Task: estimate the DFT-r2SCAN result for the (01-12) face of NbMoC (space group P3m1, no. 156).
Answer: E_surf 2.65 J/m²

Q: What does r²SCAN+rVV10 give for NaLiSc2Te4 (space group P3m1, no. 156)?
A: The ΔH_f is -1.40 eV atom⁻¹.

Q: What does DFT-r2SCAN give for Hf18Ti19Si17 (space group R3m, no. 160)?
A: The volume per atom is 17.2 A^3/atom.

Task: estimate the r²SCAN+rVV10 result for the (0001) surface of CsYAc2Sb2Te2 (space group R-3m) (remark: may be polar).
Answer: E_surf 0.78 J/m²

Task: estimate the r²SCAN+rVV10 result for BaLaPdPt (space group Pmmn).
Answer: ΔH_f -0.85 eV atom⁻¹

Q: What does r²SCAN+rVV10 give for CaSnTeSe (space group P4/mmm)?
A: The volume per atom is 29.4 A^3/atom.

Q: What does DFT-r2SCAN give for Ta2Mo16H3Te24 (space group P-1)?
A: The density is 7.39 g/cc, the decomposition energy (negative if stable) is 22 meV per atom, the cohesive energy of the solid is 4.02 eV atom⁻¹ and the density of states at the Fermi level is 0.49 per eV per atom.

Q: What does DFT-HSE06 give for SnO (space group Pca21, no. 29)?
A: The calculated direct gap E_g^dir is 2.77 eV.
In experiments on SnO (P4/nmm), the smallest direct gap is 2.27 eV.

Task: estimate the DFT-r2SCAN result for MgMo9Zn7Al18Ge (space group P1, no. 1).
Answer: volume per atom 14.8 A^3/atom

Q: What does DFT-r2SCAN give for Na14Cd3Sb4O20 (space group P1, no. 1)?
A: The modulus of rigidity (G) is 43 GPa and the elastic modulus is 110 GPa.

Task: estimate the DFT-r2SCAN result for the (114) face of Nb3B4 (space group Immm, no. 71).
Answer: vacuum work function 3.80 eV
Experimentally, Nb3B4 (Immm) has a work function of 3.89 eV (298 K).

Task: estimate the DFT-r2SCAN result for In2GaAlO6 (space group Cm).
Answer: modulus of rigidity (G) 67 GPa and elastic modulus 175 GPa

Task: estimate the DFT-r2SCAN result for Cu6Zn7Al4Se8S8 (space group P1, no. 1).
Answer: total magnetic moment per atom 0.00 μ_B/atom

Q: What does DFT-r2SCAN give for ScNi3 (space group Pmc21, no. 26)?
A: The ΔH_f is -0.37 eV atom⁻¹.

Task: estimate the r²SCAN+U result for NiThO3 (space group Pnma, no. 62).
Answer: volume per atom 12.2 A^3/atom

Task: estimate the an estimate of Ce³⁺'s light (r²SCAN+U ΔSCF and a learned potential's force constants) result for LaGeSbO6 (space group P312, no. 149).
Answer: estimated Stokes shift of the Ce³⁺ emission 0.22 eV and estimated spectral width of each of the two luminescence bands of trivalent cerium at 300 K 205 meV

Task: estimate the DFT-r2SCAN result for double perovskite Sr2GdRuO6.
Answer: volume per atom 13.9 A^3/atom

Q: What does r²SCAN+rVV10 give for In2Se3 (space group Cc)?
A: The total magnetic moment per atom is 0.00 μ_B/atom.

Task: estimate the DFT-r2SCAN result for Ni3Al2Si (space group P-3m1, no. 164).
Answer: bulk elastic modulus 192 GPa

Q: What does DFT-r2SCAN give for BaCoN (space group P4/mmm, no. 123)?
A: The total magnetic moment per atom is 0.00 μ_B/atom.

Q: What does r²SCAN+U+rVV10 give for the (010) surface of NiW2O7 (space group P2/c)?
A: The depth of the valence band maximum below the vacuum level in semilocal DFT is 9.47 eV and the electron affinity E_ea calculated with a semilocal XC functional is 6.59 eV.

Task: estimate the DFT-r2SCAN result for Pt4BeZn3 (space group P4/mmm, no. 123).
Answer: calculated energy band gap 0.00 eV

Task: estimate the DFT-r2SCAN result for the (110) surface of TaNi (space group Pmma).
Answer: vacuum work function 4.22 eV

Task: estimate the the study of a defect in HSE06 (with r²SCAN's lattice and size correction) result for Ta_Hf in HfSi5N8 (space group C2/m, no. 12).
Answer: HSE06 donor charge transition level below the conduction band minimum 1.15 eV, HSE06 defect acceptor level above the VBM 3.04 eV and min(E_T − E_V, E_C − E_T) for the deepest defect level in HSE06 1.15 eV